How well do first-principles methods describe K4Ge(P2S6)2 (C2/c)?

Volume
- calculated, LDA: 23.3 Å³/atom
- calculated, vdW-DF2: 27.73 Å³/atom
- calculated, PBE0: 28.29 Å³/atom
- calculated, GGA-PBEsol: 25.63 Å³/atom
- calculated, HSE06: 28.35 Å³/atom
- calculated, revPBE+D3: 24.43 Å³/atom
- calculated, optB86b-vdW: 25.22 Å³/atom
- calculated, r²SCAN: 26.76 Å³/atom
- calculated, r2SCAN+D4: 25.72 Å³/atom
- calculated, rVV10: 25.41 Å³/atom
- calculated, PBE+D3: 24.96 Å³/atom
- calculated, SCAN: 26.27 Å³/atom
- calculated, GGA-PBE: 28.79 Å³/atom
- calculated, MS2: 27.18 Å³/atom
- measured: 25.91 Å³/atom (293 K, diffraction)